Simulation summary

DFT-LDA gives LiRbO [No. 194] a volume per atom of 14.3 Å^3/atom. In experiments on LiRbO (Pnma), the volume is 17.11 Å³/atom (diffraction).
EAM (force field) predicts that TaNi3 [Pmmn] has a volume per atom of 11.9 Å^3/atom. As measured, it has a volume of 12.22 Å³/atom (diffraction).
PBE+D3(BJ) predicts that elemental selenium [No. 152] has a volume per atom of 24.4 Å^3/atom. In the lab, it shows a volume of 27.10 Å³/atom (diffraction).
GGA-PBE gives Ga4Sb3P [P-43m] a volume per atom of 27.6 Å^3/atom.
PBE+D3(BJ) predicts that ZrTiSn3Se10 [Cm] has a volume per atom of 24.4 Å^3/atom.
r2SCAN+D3(BJ) gives WSSe [No. 156] a volume per atom of 19.2 Å^3/atom.
rigid-ion Morse (force field) predicts that Zr4SrBa3O12 [No. 229] has a volume per atom of 14.7 Å^3/atom.
GGA-PBEsol gives Bi2Ca12PSb3O3 [No. 42] a volume per atom of 24.5 Å^3/atom.
SevenNet-l3i5 (machine-learned potential) gives Pb2ZrSnO6 [Fm-3m] a volume per atom of 14.5 Å^3/atom.
SevenNet-l3i5 (machine-learned potential) gives ZrNiP2 [No. 129] a volume per atom of 14.7 Å^3/atom.
DFT-LDA gives Zn8Cd2Te5SSe4 [No. 6] a volume per atom of 25.1 Å^3/atom.
EAM (force field) gives PtNi2Fe [No. 123] a volume per atom of 11.6 Å^3/atom.
PET-MAD-S 1.6 (machine-learned potential) predicts that Zn2TeSe [P-4m2] has a volume per atom of 25.5 Å^3/atom.
MACE-MPA-0 (machine-learned potential) gives AlIn3As4 [No. 8] a volume per atom of 28.0 Å^3/atom.
PET-MAD-S 1.6+D3(BJ) (machine-learned potential) gives cadmium dichloride [No. 166] a volume per atom of 24.7 Å^3/atom. When it is measured, the volume is 24.94 Å³/atom (diffraction).
PET-MAD-S 1.6 (machine-learned potential) gives W3Nb3C5 [No. 8] a volume per atom of 11.4 Å^3/atom.